DFT results

Within optB86b-vdW, SnPbGe2 [P-4m2] (biaxially strained by -1.5% in the (110) plane) is found to have a cell volume per atom of 30.8 Å3/atom.

Within DFT-LDA, WMoSe4 [P-6m2] is found to have a cell volume per atom of 19.6 Å3/atom.

Within rev-vdW-DF2, TiSi3C4 [Pmm2] is found to have a cell volume per atom of 12.4 Å3/atom.

Ca3Cd8 [Im-3m] was studied in DFT (PBEsol), where its cell volume per atom equals 24.5 Å3/atom.

Hf3Zr3CN5 [P2/m] was studied in DFT (PBE), where its cell volume per atom equals 12.1 Å3/atom.

Within SevenNet-l3i5 (machine-learned potential), MgCdS2 [R-3m] (ε_[11-20] = -1.6%, uniaxial) is found to have a cell volume per atom of 19.4 Å3/atom.

yttrium orthoaluminate [R32] (ε_[1-100] = +1.2%, uniaxial) was studied in MACE-MPA-0 (machine-learned potential), where its cell volume per atom equals 11.8 Å3/atom. Measurements on unstrained YAlO3 (P63/mmc) find a volume of 12.34 Å³/atom (diffraction).

Y4PO4Cl [P2/m] was studied in MACE-MPA-0 (machine-learned potential), where its cell volume per atom equals 17.1 Å3/atom.

vanadium dioxide [I41/amd] was studied in DFT (PBEsol), where its cell volume per atom equals 10.6 Å3/atom. Experimentally, VO2 (P21/c) has a volume of 9.84 Å³/atom (diffraction).

EuNi2As2 [I4/mmm] (-1.6% biaxial strain in the (001) plane) was studied in SevenNet-l3i5 (machine-learned potential), where its cell volume per atom equals 16.9 Å3/atom.

HfNbTi2O8 [Pmmm] was studied in DFT (PBEsol), where its cell volume per atom equals 11.2 Å3/atom.

Within DFT (PBE), Ti3Ru5RhAl3 [P4mm] (ε_[100] = +3%, uniaxial) is found to have a cell volume per atom of 14.3 Å3/atom.

yttrium chloride [R-3] (P = 1 GPa) was studied in optB88-vdW, where its cell volume per atom equals 27.8 Å3/atom. In experiments on YCl3 (C2/m) at ambient pressure, the volume is 31.05 Å³/atom (diffraction).

Within DFT (PBE), ilmenite-type magnesium titanate is found to have a cell volume per atom of 10.5 Å3/atom. In the lab, it shows a volume of 10.26 Å³/atom (diffraction).

Ga3NPAs [P3m1] was studied in PET-OMAD-S (machine-learned potential), where its cell volume per atom equals 17.8 Å3/atom.

Nb5N6 [P63/mcm] (-3% biaxial strain in the (0001) plane) was studied in r2SCAN meta-GGA, where its cell volume per atom equals 10.6 Å3/atom. Measurements on unstrained Nb5N6 (P63/mcm) find a volume of 11.02 Å³/atom (diffraction).